First-principles data

| crystal | symmetry | system | lab value | functional | remark | E$_{vac}$ − E$_F$ [eV] |
|---|---|---|---|---|---|---|
| In(001) | I4/mmm | 10.8 Å film | In (I4/mmm): work function = 4.12 eV | PBEsol | - | 4.06 |
| NiSi | - | (100) film, about 8 Å thick, with Al for the outermost Si | - | PBEsol | - | 4.20 |
| PtPb4 | P4/nbm | (100) surface, 13.4 Å film | - | r2SCAN | - | 3.89 |
| HfSSe | - | point defect $\mathrm{Cl_{Se}}$ (site 1 of 3) in a sheet, 1 in 9 | - | PBE | doubtful | 5.00 |
| SnPd(001) | Pnma | 12.6 Å film | - | rev-vdW-DF2 | - | 4.35 |
| MoLiC$_2$(11-20) | R-3m | 4.6 Å film | - | r2SCAN | - | 4.75 |
| PtRu(11-20) | P-6m2 | 6.8 Å film | - | vdW-DF-cx | - | 5.19 |
| TiIrSi2 | Pmc21 | (010) surface, 4.7 Å film | - | PBE | - | 4.78 |
| Ta$_2$As$_3$P(010) | Cm | 10.0 Å film | - | r2SCAN | - | 4.63 |
| NiCo$_2$Si$_6$(100) | Immm | 7.6 Å film | - | PBE | - | 4.99 |
| PdSe2 | Pa-3 | (100) surface, 12.4 Å film | PdSe2 (puckered pentagonal layered, Pbca): work function = 4.88 eV (film, 20 layers, Kelvin probe force microscopy) | PBEsol | - | 4.91 |
| SrGa4 | I4/mmm | (100) surface, 8.8 Å film | - | PBEsol | - | 3.85 |
| rock-salt AlAs(001) | Fm-3m | 15.9 Å film | - | PBE | - | 4.68 |
| ScTaMnCo | P4mm | (110) surface, 6.5 Å film | - | PBE | doubtful | 4.15 |
| HfSeTe | - | P substituting for Se in a sheet, under +2.4% of biaxial strain in its plane, 12.5% P | - | PW91 | - | 5.49 |
| MoSeTe | P3m1 | two-dimensional crystal, 4 layers | - | LDA | doubtful | 4.18 |